At the DFT-PBEsol level, TlCl (space group Pm-3m) shows a directionally averaged hole effective mass (harmonic mean) of 0.354 m_e. As measured, it has a hole mass of 0.98 m_e (along perpendicular to [100], polaron mass, X point, perpendicular to 100, cyclotron resonance).
According to DFT-PBEsol, Nb4CN3 (space group Pmmm) has a formation energy from the elements of -1.08 eV/atom.
At the DFT (LDA) level, Zn3S2Te (space group P3m1) shows a lattice parameter a of 3.918 Å, a cell parameter along the c axis of 9.621 Å, a density ρ of 5.034 g cm⁻³, a ⟨d_NN⟩ of 2.341 Å, a minimum first-shell coordination distance d_min of Te of 2.513 Å and a distance from tellurium to the furthest atom in its first coordination sphere of 2.592 Å.
According to revPBE, CrNb2Zr2C5 (space group R-3m) (remark: doubtful) has a theoretical E_g of 0.00 eV.
According to rSCAN, ZnSe has a theoretical minimum direct band gap of 1.843 eV. Experiment gives it a band gap of 2.58 eV (298 K, direct).
At the SCAN level, Ga3SbB2N6 (space group P3m1) shows a near-Fermi-level density of states (DOS, window half-width ≈ 0.4 eV) of 0.196 states/eV per atom.
According to DFT-PBEsol, LiPtInGa (space group F-43m) (on the lattice of LiPtAgGa) has a near-Fermi-level density of states (DOS, window half-width ≈ 0.2 eV) of 0.242 states/eV per atom and a mean Fermi speed of 10.44 10⁵ m/s.
According to PET-OMat-S (machine-learned potential), Ni7PtCo2Fe2 (space group Pmm2) (+1.5% (001) biaxial strain) has a strain-induced change in total energy of 3.390 meV atom⁻¹ and an average of the two in-plane principal stresses (tension taken as positive) of 3.088 GPa.
According to PBE+D3(BJ), GaBP2 (space group P3m1) (-0.8% (0001) biaxial strain) has a strain-induced change in total energy of 1.743 meV atom⁻¹, an average of the two in-plane principal stresses (tension taken as positive) of -2.031 GPa and a directionally averaged hole effective mass (harmonic mean) of 0.325 m_e.
At the DFT-PBE level, AlTlZnO4 (space group R3m) shows a theoretical minimum direct band gap of 0.903 eV.
According to DFT-PBEsol, Ni3Fe2Mn (space group Pmmm) (-2.4% (100) biaxial strain) has a distance from nickel to the furthest atom in its first coordination sphere of 2.490 Å and an out-of-plane strain ε_⊥ for the (100) orientation of 1.385 %.
At the PET-MAD-S 1.6+D3(BJ) (machine-learned potential) level, Sb2Se2Te (space group R3m) (-1.5% (0001) biaxial strain) shows a minimum optical phonon frequency ω_min at the Γ point (imaginary modes negative) of 47.12 cm-1.
At the DFT-PBE level, purple plague (Al2Au) (space group Fm-3m) shows a volume per atom of 18.5 Å3/atom. As measured, it has a volume of 18.00 Å³/atom (diffraction).
At the PET-OMAD-S (machine-learned potential) level, defect chalcopyrite In2ZnSe4 (+1% (001) biaxial strain) (remark: without LO-TO splitting) shows a highest Γ-point phonon frequency of 210 cm-1.
According to vdW-DF-C09, MnCdSSe (space group P3m1) (AFM, alternating (10-10) planes) has a total magnetic moment per atom of 0.00 Bohr magnetons per atom.
According to DFT-r2SCAN, Cu3TeS3Cl (space group R3m) (+1.6% (0001) biaxial strain) (remark: without LO-TO splitting) has a highest Γ-point phonon frequency of 340 cm-1. When unstrained Cu3TeS3Cl (R3m) is measured, the highest zone-centre phonon is 359 cm⁻¹ (powder, Raman).
At the DFT (LDA) level, Ta2TiZrSi2 (space group Amm2) shows a volume per atom of 16.2 Å3/atom.
At the DFT-PBE level, rhombohedral FeBiO3 (at 7.5 GPa) shows a (V − V_0)/V_0 of -6.409 %.
According to DFT-r2SCAN, Fe2Li4Cs2O5 (space group P21/c) has a largest atomic spin magnetic moment of 3.460 Bohr magnetons.
At the PET-MAD-S 1.6 (machine-learned potential) level, LiPdGa2 (space group Fm-3m) shows a minimum optical phonon frequency ω_min at the Γ point (imaginary modes negative) of 135.8 cm-1.
At the LDA (VWN) level, rock salt AlN shows a theoretical minimum direct band gap of 5.741 eV. As measured, AlN (F-43m) has a smallest direct gap of 5.93 eV (film, spectroscopic ellipsometry).
At the PBE+D3 level, Ca2OF2 (space group Cmmm) (at 4.5 GPa) shows a m_e* of 0.65 m_e.
At the DFT-PBE level, BaSrHfTiO6 (space group Cm) (-1% uniaxial strain along [001]) shows a m_e* of 0.68 m_e.
At the DFT-PBEsol level, Hf3N2O3 (space group Cmcm) (remark: doubtful) shows a lattice parameter b of 10.44 Å and a cell parameter along the c axis of 10.45 Å.
According to PBE+D3(BJ), rock salt AgCl (space group Fm-3m) (+2% (001) biaxial strain) has a volume per atom of 21.3 Å3/atom. Measurements on unstrained AgCl (Fm-3m) find a volume of 21.33 Å³/atom (diffraction).
At the DFT-PBE level, GaAlIn2Sc2N6 (space group Pm) (+0.5% (010) biaxial strain) shows a strain-induced change in total energy of 0.639 meV atom⁻¹ and an average of the two in-plane principal stresses (tension taken as positive) of 2.007 GPa.
According to DFT-PBEsol, TiZrGe2 (space group Amm2) (on the lattice of TiTaGe2) has a ⟨d_NN⟩ of 2.670 Å and a mean bond length between the Zr site and its 12 nearest neighbours of 2.886 Å.
According to DFT-PBE, Co3Fe (space group Pmm2) has a total magnetic moment per atom of 1.82 Bohr magnetons per atom.
At the WC level, Si (space group Ia-3) shows a total energy with respect to the diamond structure of 125.2 meV atom⁻¹.
According to PET-OMat-S (machine-learned potential), Ti2RuBiO6 (space group R3) has a modulus of rigidity (Hill average) of 49.52 GPa, a Young's modulus (Voigt–Reuss–Hill average) of 134.7 GPa, an elastic stiffness coefficient c11 of 236.5 GPa, an elastic stiffness coefficient c12 of 154.7 GPa, an elastic stiffness coefficient c13 of 123.2 GPa and an elastic stiffness coefficient c33 of 192.9 GPa.
At the DFT-PBE level, FeIrNi2 (space group Pmm2) shows a theoretical E_g of 0.00 eV.
At the DFT (LDA) level, Ti4CdSnC2 (space group P-6m2) shows a theoretical E_g of 0.00 eV.